{"formula": "zinc-blende CdTe", "sg": "F-43m, cubic", "case": "lead incorporated on the cadmium sublattice, 1-in-16 replacement", "xc": "HSE06", "remark": "doubtful: it includes the strain energy of another functional's geometry", "substitution energy E_sub [eV]": 0.94}
{"formula": "TaMo7", "sg": "R-3m", "case": "W substituting for Mo (site 2 of 4), 1 in 28", "xc": "r2SCAN", "substitution energy E_sub [eV]": 0.02}
{"formula": "CaInGaF6", "sg": "P312, trigonal", "xc": "SevenNet-0 (machine-learned potential)", "bulk modulus [GPa]": 31}
{"formula": "(10-11) ilmenite-type ZnGeO3 surface", "sg": "R-3, rhombohedral", "case": "film thickness 8.2 Å", "xc": "r2SCAN", "electron affinity [eV]": 5.04}
{"formula": "RbTiSe2", "case": "(001)-oriented slab, about 8 Å thick, orientation given in the ordered crystal's axes, with sulfur in place of the outermost selenium", "xc": "LDA", "net magnetic moment μ [Bohr magnetons per atom]": 0.25}
{"formula": "(010) Ge3SiC surface", "sg": "Cm, monoclinic", "case": "film thickness 7.3 Å", "xc": "r2SCAN", "ionization potential [eV]": 4.92}
{"formula": "YPd4Al3", "sg": "R-3m, rhombohedral", "case": "neutral palladium antisite on the yttrium site, supercell size: 32 atoms", "xc": "HSE06", "DOS within ~0.4 eV of EF [states/eV per atom]": 0.306}
{"formula": "Hf2TaAu", "sg": "P4/mmm, tetragonal", "case": "neutral tantalum antisite on the hafnium site, relative to the pure elements, supercell of 32 atoms", "xc": "r2SCAN", "defect formation enthalpy ΔHf [eV]": 0.56}
{"formula": "Au2Ag2In", "sg": "R3m, rhombohedral", "case": "neutral silver vacancy defect (next to 9 Ag and 3 In), relative to the pure elements, supercell of 35 atoms", "xc": "MACE-MPA-0 (machine-learned potential)", "defect formation enthalpy ΔHf [eV]": 0.55}
{"formula": "CaTl2O4", "sg": "Cmcm", "case": "neutral Ca vacancy, 42-atom cell, from the pure elements", "xc": "MACE-MPA-0 (machine-learned potential)", "defect formation enthalpy ΔHf [eV]": 7.64}
{"formula": "RbKPtTe2", "sg": "Imm2", "xc": "r2SCAN", "V/N [Å³ per atom]": 34.1}
{"formula": "FeIr2Ni", "sg": "I-4m2", "xc": "HSE06", "calculated energy gap [eV]": 0.00}
{"formula": "LaBiO2I2", "sg": "P4mm, tetragonal", "xc": "rev-vdW-DF2", "strong-absorption edge at α = 10 × 10⁴ cm⁻¹ [eV]": 2.959, "reflectance R at λ = 589 nm [%]": 26.19, "index of refraction n for 589 nm light": 3.074, "imaginary part of the refractive index at 589 nm": 0.247, "index of refraction n for 193 nm light": 1.688, "imaginary part of the refractive index at 193 nm": 1.486}
{"formula": "Al2ZrO5", "sg": "Cmcm, orthorhombic", "xc": "r2SCAN", "electron effective mass m* [m0]": 1.45}
{"formula": "Pt4SSe5Te2", "sg": "Pm", "case": "neutral Te vacancy (site 2 of 2), 24-atom cell, from the pure elements", "xc": "r2SCAN+rVV10", "remark": "doubtful: it includes the strain energy of another functional's geometry", "defect formation enthalpy ΔHf [eV]": 2.03}
{"formula": "ilmenite NiTiO3", "sg": "R-3", "case": "Si substituting for Ni, 1 in 8", "xc": "BEEF-vdW", "remark": "not the ground state; doubtful: it includes the strain energy of another functional's geometry", "substitution energy E_sub [eV]": -2.64}
{"formula": "TiMoAlN", "sg": "P63mc, hexagonal", "case": "antimony incorporated on the molybdenum sublattice, 1-in-8 replacement", "xc": "PBEsol", "substitution energy E_sub [eV]": 3.62}
{"formula": "Ge2Te3", "sg": "R-3m", "case": "(11-20) surface, 8.1 Å film", "xc": "LDA", "WF [eV]": 5.02}
{"formula": "(100) BaMgY2O5 surface", "sg": "Immm, orthorhombic", "case": "film thickness 7.5 Å", "xc": "r2SCAN", "ionization potential [eV]": 4.19}
{"formula": "(110) CuAuSn surface", "sg": "F-43m, cubic", "case": "film thickness 4.3 Å", "xc": "PET-MAD-S 1.6 (machine-learned potential)", "γ_surf [J/m²]": 0.87}
{"formula": "(110) CdF2 surface", "sg": "P42/mnm, tetragonal", "case": "film thickness 18.1 Å", "xc": "HSE06", "calculated energy gap [eV]": 4.41, "measured": "bulk CdF2 (Fm-3m): band gap = 7.8 eV (an indirect gap, at an unstated temperature)"}
{"formula": "Y3Si2", "sg": "P4/mbm", "case": "neutral He interstitial, 30-atom cell", "xc": "HISS", "DOS within ~0.4 eV of EF [states/eV per atom]": 0.590}
{"formula": "(110) FeCu8 surface", "sg": "I4/mmm, tetragonal", "case": "film thickness 10.7 Å", "xc": "EV93", "remark": "not the ground state", "DOS within ~0.2 eV of EF [states/eV per atom]": 0.604, "spin polarisation in the vicinity of the Fermi level [%]": -48.35, "maximum local spin moment [μ_B]": 2.824}
{"formula": "Sc2C", "sg": "P-3m1, trigonal", "case": "lanthanum incorporated on the scandium sublattice, 1-in-18 replacement", "xc": "r2SCAN", "unit-cell edge length a [Å]": 3.348, "unit-cell parameter c [Å]": 5.700, "average distance from the impurity site to the 3 nearest atoms [Å]": 2.576, "volumetric strain based on volume per atom [%]": 2.232}
{"formula": "Fe2Pt2PdNi3", "sg": "P4mm, tetragonal", "case": "zinc incorporated on the nickel sublattice (next to 4 Fe, 6 Ni and 2 Pd), 1-in-12 replacement", "xc": "r2SCAN+rVV10", "DOS within ~0.4 eV of EF [states/eV per atom]": 0.656, "spin polarisation in the vicinity of the Fermi level [%]": -53.02, "net spin magnetization integrated over the cell [μ_B]": 38.81, "maximum local spin moment [μ_B]": 3.461}
{"formula": "(11-20) NiBiTe surface", "sg": "P3m1, trigonal", "case": "film thickness 16.0 Å", "xc": "r2SCAN", "γ_surf [J/m²]": 0.64}
{"formula": "K2AgSb", "sg": "Cmcm, orthorhombic", "xc": "r2SCAN", "unit-cell edge length a [Å]": 10.49, "unit cell dimension b [Å]": 8.333, "unit-cell parameter c [Å]": 6.270}
{"formula": "BaLaNO", "sg": "Pca21", "case": "(100) surface, 11.1 Å film", "xc": "MS1", "remark": "doubtful: it includes the strain energy of another functional's geometry", "γ_surf [J/m²]": 0.59}
{"formula": "NpSi3", "sg": "P4/mmm", "case": "Ti substituting for Np, 1 in 8", "xc": "HSE06", "DOS within ~0.4 eV of EF [states/eV per atom]": 0.407, "spin polarisation in the vicinity of the Fermi level [%]": 6.27, "net spin magnetization integrated over the cell [μ_B]": 2.948, "maximum local spin moment [μ_B]": 3.149}
{"formula": "RhCo2Ni3Al6", "sg": "P4mm, tetragonal", "case": "palladium incorporated on the rhodium sublattice, 1-in-4 replacement", "xc": "r2SCAN", "remark": "doubtful", "net spin magnetization integrated over the cell [μ_B]": 4.318}
{"formula": "Li2MgZrSe2S2", "sg": "P2/m, monoclinic", "xc": "PBEsol", "electron effective mass m* [m0]": 0.30}
{"formula": "Ba2YInAg2S2Se4", "sg": "C2/m, monoclinic", "xc": "HSE06", "hole conductivity effective mass (directional harmonic mean) [m0]": 0.481}